Calculated properties

| Formula | Symmetry | Theory | Remark | Result | experimental value |
|---|---|---|---|---|---|
| tetragonal Hf₄Rh₃Zn | No. 139 | r2SCAN | - | Drude plasma frequency 3.85 eV; √⟨v_F²⟩ 4.24 ×10⁵ m/s; resistivity–mean free path product (ρλ) 15.0 ×10⁻¹⁶ Ω m²; smallest intraband plasma frequency 3.61 eV; maximum plasma frequency 4.29 eV; resistivity–mean free path product along the best axis 11.7 ×10⁻¹⁶ Ω m² | - |
| monoclinic Cl₆FrSb | No. 15 | r2SCAN+rVV10 | - | n(Sb 5s) per atom summed over filled states 1.3; barycentre of the filled part of the Sb 5s band referenced to the valence band edge Ev -9.99 eV; n(Sb 5p) per atom summed over filled states 2.2; n(Cl 3p) per atom summed over filled states 5.4; barycentre of the filled part of the Cl 3p band referenced to the valence band edge Ev -1.32 eV | - |
| Cs2CaMgP2 | P-4m2 | r2SCAN+rVV10 shifted to the HSE06 gap | - | RI at 589 nm (polarization ⊥ c) 2.68; index of refraction for c-polarized light (589 nm) 2.65 | - |
| Rb3AcO3 | Imma | r2SCAN+rVV10 | - | average electron effective mass 0.47 m0 | - |
| SrSnGe | P3m1 | r2SCAN | - | distance between the nearest tin and germanium atoms 2.75 Å; distance between the nearest strontium and germanium atoms 3.14 Å | - |
| SrMn6O12 | C2/m | r2SCAN+U | - | elastic modulus c44 54.6 GPa; elastic modulus c55 41.3 GPa; elastic modulus c66 63.7 GPa; elastic modulus c15 41.5 GPa; elastic modulus c25 12.9 GPa; elastic modulus c35 13.9 GPa | - |
| cubic CuGaIrMg | No. 216 | r2SCAN | - | bulk elastic modulus 151 GPa | - |
| tetragonal CoMg₆O₈V | No. 123 | r2SCAN | - | Néel temperature TN 245 K; molecular-field ordering temperature 355 K; paramagnetic Curie–Weiss temperature -315 K; spin wave (SW) bandwidth WSW 68 meV; maximum magnon velocity v_max 28 km/s; spin-wave velocity along the slowest direction 15 km/s | - |
| Li2Mg2TeO6 | C2/m | r2SCAN | - | average electron effective mass 0.60 m0 | - |
| orthorhombic CoIr₂Sc₃ | No. 65 | r2SCAN | - | Drude plasma frequency 3.43 eV; √⟨v_F²⟩ 5.91 ×10⁵ m/s; resistivity–mean free path product (ρλ) 26.0 ×10⁻¹⁶ Ω m²; smallest intraband plasma frequency 3.26 eV; maximum plasma frequency 3.54 eV; resistivity–mean free path product along the best axis 23.1 ×10⁻¹⁶ Ω m² | - |
| Ca11AlP9 | Iba2 | r2SCAN | - | hole effective mass along a 0.36 m0; hole effective mass along the c axis 0.57 m0; effective hole mass parallel to b 1.2 m0 | - |
| hexagonal Ca₅ClCr₃O₁₂ | No. 173 | r2SCAN+U | - | density-of-states mass of conduction electrons 9.2 m0; NC (300 K) 7e+20 cm⁻³; energy separation to the next conduction band of the same spin 0.00 eV; separation between Ec↑ and Ec↓ 0.04 eV; hole effective mass 13 m0; valence band DOS mass 8.8 m0 | - |
| orthorhombic N₄NpY₂ | No. 55 | r2SCAN | - | bulk-to-shear modulus ratio 2.04; speed of sound (longitudinal) 6.00 km/s; transverse wave speed cT 3.27 km/s; Debye-averaged speed of sound 3.65 km/s; characteristic Debye temperature Θ 451 K; κL,min 1.2 W/m-K | - |
| hexagonal Ba₂Mn₂OSb₂ | No. 194 | r2SCAN | - | ⟨μ_spin(Mn)⟩ including induced moments 4.82 μB | - |
| tetragonal MgPd₂Pt₅ | No. 139 | r2SCAN | - | Pd 4d PDOS at EF (states/eV/Pd atom) 0.94; Pt 5d PDOS at EF (states/eV/Pt atom) 0.86 | - |
| Ce2BiN | P4/nmm | r2SCAN+rVV10 | metallic, and in good metals electrons carry most of the heat | bulk-to-shear modulus ratio 1.95; speed of sound (longitudinal) 3.55 km/s; transverse wave speed cT 1.96 km/s; Debye-averaged speed of sound 2.18 km/s; characteristic Debye temperature Θ 220 K; κL,min 0.48 W/m-K | - |
| Sc5In | Cm | r2SCAN | - | largest sphere-integrated spin magnetic moment 0.43 μB | - |
| TlSe-type thallium indium disulfide | - | r2SCAN+rVV10 shifted to the HSE06 gap | - | static refractive index n(0) 2.70; electronic dielectric constant 7.27; refractive index at a wavelength of 589 nm 2.95; Δn(λ → ∞) 0.141; Δn(589 nm) 0.117; photon energy hν at the 1 per micron onset of direct absorption 2.78 eV | TlInS2 (C2/c): refractive index = 2.56 (in the basal plane, 300 K, Wemple-DiDomenico fit to the index from reflection and transmission), electronic permittivity = 6.55 (in the basal plane, 300 K, Wemple-DiDomenico fit to the visible and near-infrared index) |
| cubic InMgNbRu | No. 216 | r2SCAN | - | distance to the convex hull 70 meV/atom; cohesive energy 4.39 eV per atom; mass density 8.21 g cm⁻³ | - |
| rhombohedral Mg₇Sr₆ | No. 166 | r2SCAN | - | Sr 4d PDOS at EF (states/eV/Sr atom) 1.08 | - |
| Mg6GaSn5 | P2/m | r2SCAN | - | ε2^inter(3 eV) 17; ε2^inter(5 eV) 2.3 | - |
| monoclinic NaFe₂Mo₂O₈(OH)·H₂O | No. 8 | r2SCAN+U | - | magnetization M 0.00 μ_B/atom | - |
| triclinic C₆H₁₈B₁₀O₂ | No. 2 | HSE06 | - | calculated min. direct gap 6.68 eV; calculated band gap including spin-orbit coupling 6.68 eV | - |
| hexagonal AuPrSn | No. 186 | r2SCAN | - | cell volume per atom 25.5 Å^3/atom | - |